Computed values

Task: estimate the PBE result for cubic BaCaOsH6 (#216).
Answer: computed minimum direct energy gap 2.40 eV

Task: estimate the HSE06 result for monoclinic Pb3O2(SeO4) (#11).
Answer: computed minimum direct energy gap 3.57 eV

Q: What does r2SCAN+rVV10 give for HgAlS2 (C2/m)?
A: The computed minimum direct energy gap is 2.69 eV.

Q: What does r2SCAN+rVV10 give for cubic Cs2Sn2O3 (#199)?
A: The computed minimum direct energy gap is 1.71 eV.

Task: estimate the HSE06+D3 result for Zn2H3(BF4) (C2).
Answer: computed minimum direct energy gap 5.42 eV, ρ_calc 2.95 g/cm3 and E_hull (compound itself excluded from the hull) 59 meV/atom

Q: What does HSE06 give for cotunnite-type barium bromide chloride?
A: The computed minimum direct energy gap is 5.64 eV.

Q: What does HSE06 give for hexagonal silica (#191)?
A: The computed minimum direct energy gap is 7.15 eV, the ρ_calc is 1.97 g/cm3 and the E_hull (compound itself excluded from the hull) is 26 meV/atom.
Measurements on SiO2 (P42/mnm) find an optical gap of 8.75 eV (single crystal, 290 K, optical absorption threshold). Measurements on SiO2 (amorphous, fused quartz glass) find a density of 2.2 g/cm³ (293 K).

Q: What does HSE06 give for sodalite-type Cd4Al6O12S?
A: The computed minimum direct energy gap is 4.41 eV.

Q: What does HSE06 give for orthorhombic cesium selenide (#43)?
A: The computed minimum direct energy gap is 3.06 eV.

Task: estimate the HSE06 result for RbGeTaS5 (P-1).
Answer: computed minimum direct energy gap 1.65 eV and computed Eg (with SOC) 1.63 eV
Experimentally, it has a band gap of 1.92 eV (triclinic).

Q: What does HSE06 give for monoclinic BaI4 (#4)?
A: The computed minimum direct energy gap is 2.34 eV.

Q: What does HSE06 give for monoclinic potassium pentafluorotellurate (#8)?
A: The computed minimum direct energy gap is 7.11 eV.

Task: estimate the r2SCAN+rVV10 result for Sr3OI3Cl (P-1).
Answer: computed minimum direct energy gap 3.97 eV

Task: estimate the HSE06 result for LaTiNbO6 (R3).
Answer: computed minimum direct energy gap 3.68 eV

Q: What does r²SCAN give for triclinic CdReCO6 (#2)?
A: The computed minimum direct energy gap is 3.78 eV.

Task: estimate the HSE06 result for monoclinic YBiNb2O8 (#5).
Answer: computed minimum direct energy gap 4.21 eV

Q: What does HSE06 give for monoclinic potassium dichromate (#8)?
A: The computed minimum direct energy gap is 3.99 eV.

Q: What does HSE06 give for orthorhombic phosphorus oxynitride (#24)?
A: The computed minimum direct energy gap is 7.24 eV.

Q: What does rev-vdW-DF2 give for monoclinic IBr3Cl2 (#15) (without spin polarization)?
A: The computed minimum direct energy gap is 1.22 eV.

Q: What does HSE06 give for rhombohedral SrSn2P2 (#166)?
A: The computed minimum direct energy gap is 0.23 eV, the ρ_calc is 4.93 g/cm3 and the E_hull (compound itself excluded from the hull) is -10 meV/atom.

Task: estimate the HSE06 result for BaZnO2 (P3121).
Answer: computed minimum direct energy gap 3.96 eV

Task: estimate the HSE06 result for Rb2Ge2O3 (R-3m).
Answer: computed minimum direct energy gap 2.15 eV and ρ_calc 4.12 g/cm3

Q: What does HSE06 give for tetragonal K2MgH4 (#139)?
A: The computed minimum direct energy gap is 4.92 eV.

Task: estimate the HSE06 result for LiAlSeS (Cc).
Answer: computed minimum direct energy gap 4.19 eV, ρ_calc 2.80 g/cm3 and E_hull (compound itself excluded from the hull) 6 meV/atom